| crystal | space group | functional | remark | result | measured |
|---|---|---|---|---|---|
| PtPdNi₄ | Pmm2 | r²SCAN | - | largest atomic magnetic moment 0.95 μB; magnetization 0.65 T; magnitude of the spin polarization at the Fermi level 77 %; ferromagnetic stabilization energy relative to the lowest competing magnetic order 20 meV per magnetic atom | - |
| V₂ZrO₆ | Pnma | r2SCAN+U | the magnetic order is undecided | largest atomic magnetic moment 0.79 μB; magnetization 0.25 T; ferromagnetic stabilization energy relative to the lowest competing magnetic order 0.0 meV per magnetic atom | - |
| Ca4RuO6 | R-3c | r²SCAN | - | largest atomic magnetic moment 1.14 μB; magnetization 0.00 T; ferromagnetic stabilization energy relative to the lowest competing magnetic order -13 meV per magnetic atom | - |
| IrMg₂O₄ | C2/m | r²SCAN | the magnetic order is undecided | largest atomic magnetic moment 0.10 μB; magnetization 0.01 T; magnitude of the spin polarization at the Fermi level 3 %; ferromagnetic stabilization energy relative to the lowest competing magnetic order 0.0 meV per magnetic atom | - |
| Co3O2(BO3) | Pbam | r2SCAN+U | - | largest atomic magnetic moment 2.57 μB; magnetization 0.42 T; ferromagnetic stabilization energy relative to the lowest competing magnetic order -18 meV per magnetic atom | ordered moment = 3.8 μB (for Co, the largest of four cobalt sites, at a low temperature, by neutron diffraction) |
| Sr2FeAuS4 | Pmc21 | r²SCAN | - | largest atomic magnetic moment 3.39 μB; magnetization 0.00 T | - |
| VMn₂S₄ | C2/m | r2SCAN+rVV10 | the magnetic order is undecided | largest atomic magnetic moment 4.21 μB; magnetization 0.66 T; magnitude of the spin polarization at the Fermi level 67 % | - |
| ZnAuTi₂Sb₃ | P2₁/m | r2SCAN+rVV10 | - | largest atomic magnetic moment 0.49 μB; magnetization 0.00 T; magnitude of the spin polarization at the Fermi level 0.00 % | - |
| Fe₂TeI₃ | P3m1 | HSE | - | largest atomic magnetic moment 3.72 μB; magnetization 0.00 T | - |
| Co2O(AsO4) | C2/c | r2SCAN+U | - | largest atomic magnetic moment 2.93 μB; magnetization 0.00 T; ferromagnetic stabilization energy relative to the lowest competing magnetic order -104 meV per magnetic atom | - |
| Os₂SrO₆ | Pmma | r²SCAN | - | largest atomic magnetic moment 0.87 μB; magnetization 0.00 T; ferromagnetic stabilization energy relative to the lowest competing magnetic order -172.6 meV per magnetic atom | - |
| V₃SrSi₂ | C2/m | r²SCAN | - | largest atomic magnetic moment 0.77 μB; magnetization 0.00 T; magnitude of the spin polarization at the Fermi level 0.00 % | - |
| Cr5B4 | Pmmn | r²SCAN | - | largest atomic magnetic moment 2.15 μB; magnetization 0.00 T; magnitude of the spin polarization at the Fermi level 0.00 % | - |
| CuSi₂O₅ | P2/m | r2SCAN+U+rVV10 | the magnetic order is undecided | largest atomic magnetic moment 0.75 μB; magnetization 0.13 T; ferromagnetic stabilization energy relative to the lowest competing magnetic order 0.0 meV per magnetic atom | - |
| Ti6Ge | Cmcm | r²SCAN | - | largest atomic magnetic moment 0.75 μB; magnetization 0.00 T; magnitude of the spin polarization at the Fermi level 0.00 % | - |
| OsSb₂O₇ | Pnma | r2SCAN+rVV10 | - | largest atomic magnetic moment 0.81 μB; magnetization 0.00 T; ferromagnetic stabilization energy relative to the lowest competing magnetic order -170 meV per magnetic atom | - |